According to r2SCAN, gamma-germanium nitride has a volume per atom of 10 Å^3/atom.

As measured, Ag2SO4 (Fddd) has a = 5.796, b = 10.224, c = 12.667 Å (diffraction, on the paper's own axes). According to LDA, orthorhombic silver sulfate has a lattice constant a of 5.325 Å, a b-axis length of 11.132 Å and a c-axis length of 12.101 Å.

At the HSE06 level, Rb2CuVS4 (Fddd) (on the r2SCAN+rVV10 structure) shows a calculated band gap of 2.3 eV.

In the lab, MnWO4 (P2/c) shows a static permittivity of 19.7 (polycrystal, 298 K). At the PBE+D3 level, wolframite-type manganese tungstate (remark: D3 may have made this false) shows a total (electronic + ionic) dielectric constant of 20.

Measurements on PbMoO4 (I41/a) find a formation enthalpy of -1051.9 kJ/mol (wulfenite, 298.15 K). At the r2SCAN level, scheelite-type lead molybdate shows a formation energy per atom of -2.0 eV/atom.

When Sm4GaSbS9 (Aea2) is measured, the volume is 22.52 Å³/atom (293 K, diffraction). At the r2SCAN+D3 level, Sm4GaSbS9 (Aea2) shows a volume per atom of 23 Å^3/atom.

In the lab, Ti2SnC (P63/mmc) shows a = 3.163, c = 13.679 Å (211 MAX phase). At the PBE0 level, titanium tin carbide MAX phase (P63/mmc) shows a lattice constant a of 3.136 Å and a c-axis length of 13.760 Å.

In the lab, BaH2 (Pnma) shows a formation enthalpy of -0.5925 eV/atom (orthorhombic, 298 K). At the BEEF-vdW level, BaH2 (Pnma) shows a formation energy per atom of -0.5 eV/atom.

At the r2SCAN+D4 level, L12 CoPt3 shows a formation energy per atom of -0.1 eV/atom.

According to AM05, NZP-type RbTi2(PO4)3 has a C33 of 222 GPa, a C44 of 79.9 GPa and a C66 of 50.8 GPa.

Experimentally, BaMoO4 (I41/a) has a bulk modulus of 56 GPa (scheelite, high-pressure synchrotron powder X-ray diffraction). According to PBEsol, scheelite-type barium molybdate has a K0 of 63 GPa.

When CaF2 (Fm-3m) is measured, a = 5.462 Å (X-ray powder diffraction standard). According to r2SCAN, calcium fluoride (CaF2) (Fm-3m) has a lattice constant a of 5.435 Å.